Q: What does rVV10 give for C₇H₈Cl₂O₄ (C2, monoclinic) (at 8 GPa)?
A: The volume per atom is 9 Å^3/atom.
When C7H8Cl2O4 (C2) at ambient pressure is measured, the volume is 11.42 Å³/atom (100 K, diffraction).

Task: estimate the r2SCAN result for T′-La₂CuO₄.
Answer: formation energy from the elements -2.9 eV atom⁻¹

Q: What does PET-OMat-S (machine-learned potential) give for Hf₂IrPtCu₂Al₂ (P-4m2, tetragonal)?
A: The bulk modulus B0 is 167 GPa.

Task: estimate the SCAN+rVV10 result for Re₃S₄Te₂ (P3m1, trigonal).
Answer: volume per atom 21 Å^3/atom

Q: What does vdW-DF-cx give for CdN3 (P21/c)?
A: The harmonic mean of the directional hole effective masses is 0.415 m_0.

Task: estimate the PBEsol result for PbHgSe₂ (I-42d, tetragonal) (on the lattice of CdHgSe2).
Answer: ⟨dNN⟩ 2.595 Å and average nearest-neighbor distance at the 4-coordinate Pb site 2.775 Å

Q: What does GAM give for CdHg3S4 (R3m) (-1.2% uniaxial strain along [11-20]) (remark: doubtful: the gap is so narrow that the bands may be crossed or inverted)?
A: The calculated minimum direct energy gap is 0.061 eV.

Q: What does r2SCAN give for hexagonal FeGe (P6/mmm, hexagonal) (+2.4% uniaxial strain along [11-20])?
A: The magnetization M is 1.1 μ_B/atom.
Experiment gives unstrained FeGe (B20, P213) a saturation moment per atom of 0.5 μB (bulk, field-saturated helimagnet).

Q: What does MACE-MPA-0 (machine-learned potential) give for LaPtAl (C2/m, monoclinic)?
A: The wavenumber of the lowest-lying optical phonon at the Brillouin zone centre (negative if imaginary) is 69.51 cm⁻¹.

Task: estimate the PBEsol result for Ba₂MnSeO₆ (P4/mmm, tetragonal) (remark: not the ground state).
Answer: wavenumber of the lowest-lying optical phonon at the Brillouin zone centre (negative if imaginary) -488.5 cm⁻¹

Task: estimate the MACE-MPA-0 (machine-learned potential) result for Ag₂AlGaGeO₆ (C2, monoclinic) (remark: without LO-TO splitting).
Answer: highest phonon wavenumber at q = 0 (without LO–TO splitting) 630 cm⁻¹

Q: What does HSE06 give for ScTiP₂ (R-3m, rhombohedral) (remark: doubtful: it includes the strain energy of another functional's geometry)?
A: The formation energy from the elements is -1.4 eV atom⁻¹.

Task: estimate the HSE06 result for La2AlTe (R-3m).
Answer: near-Fermi-level density of states (DOS, window half-width ≈ 0.2 eV) 0.408 states/eV per atom, mean Fermi velocity ⟨vF⟩ 5.451 10⁵ m/s, GH 24.71 GPa, Young's modulus E in the Hill approximation 63.72 GPa, second-order elastic constant C11 79.19 GPa and second-order elastic constant C12 23.58 GPa

Task: estimate the HISS result for PdNi₈CuSn₂ (P3m1, trigonal).
Answer: calculated bandgap energy 0.0 eV

Q: What does HSE06 give for Zn₃CdGe₄As₆Sb₂ (P1, triclinic)?
A: The calculated bandgap energy is 0.6 eV.

Task: estimate the MEAM (force field) result for PtNi₇ (Cmmm, orthorhombic) (+2.4% biaxial strain in the (001) plane, other dimensions held).
Answer: E(ε) − E(0) 16.55 meV/atom and mean in-plane stress (negative in compression) 9.113 GPa